Calculated properties

Cs6Te2Tl (Immm); DFT-PBE; cell volume per atom 64.5 Å3/atom
c-boron monophosphide; DFT-HSE06; cell volume per atom 11.6 Å3/atom [observed: volume = 11.77 Å³/atom (diffraction)]
C3Nb2 (R-3m); DFT-r2SCAN; cell volume per atom 11.4 Å3/atom
CoO6PtRh2 (Cmmm); r²SCAN+U; cell volume per atom 11.0 Å3/atom
Al2Ca4H9Li3 (I4mm); DFT-r2SCAN; cell volume per atom 12.4 Å3/atom
CaCdLiPt2 (Pmmn); DFT-r2SCAN; cell volume per atom 19.0 Å3/atom
CuFeO5Sr2 (P4/mmm); r²SCAN+U; cell volume per atom 12.5 Å3/atom
Cl5Cs4Rb (I4/m); DFT-PBE; cell volume per atom 43.0 Å3/atom
Co2SbTe (P-6m2); DFT-r2SCAN; cell volume per atom 18.3 Å3/atom
Nb2SiTe4 (P21/c), without spin polarization; r²SCAN+rVV10; cell volume per atom 26.1 Å3/atom
BaSrFe4O8 (P312); r²SCAN+U; cell volume per atom 15.8 Å3/atom [observed: BaSrFe4O8 (P-31m): volume = 14.83 Å³/atom (diffraction)]
CoF6Fe (R-3); DFT-HSE06; cell volume per atom 13.4 Å3/atom
DyB3O6 (dysprosium metaborate) (P1); r²SCAN+rVV10; cell volume per atom 10.9 Å3/atom
MoO6Sr2Ta (I4/m); r²SCAN+U; cell volume per atom 13.1 Å3/atom
CeAl2PuO6 (I-42m); r²SCAN+U; cell volume per atom 10.7 Å3/atom
CsF6RbTl2 (R3); DFT-r2SCAN; cell volume per atom 21.2 Å3/atom
CoScN (P4/nmm); DFT-r2SCAN; cell volume per atom 11.7 Å3/atom
C7N (R-3m); DFT-r2SCAN; cell volume per atom 8.9 Å3/atom
Br6CdHf (R-3); HSE06+D3; cell volume per atom 28.4 Å3/atom
Fe4HfP12 (Im-3); DFT-r2SCAN; cell volume per atom 13.5 Å3/atom
InNi4Sc (F-43m); DFT-r2SCAN; cell volume per atom 13.3 Å3/atom
EuHfO3 (Pnma); DFT-r2SCAN; cell volume per atom 13.5 Å3/atom
K2PdS2 (Immm); optB86b-vdW; cell volume per atom 23.7 Å3/atom
Ga2HLiO4 (Pm); DFT-r2SCAN; cell volume per atom 9.0 Å3/atom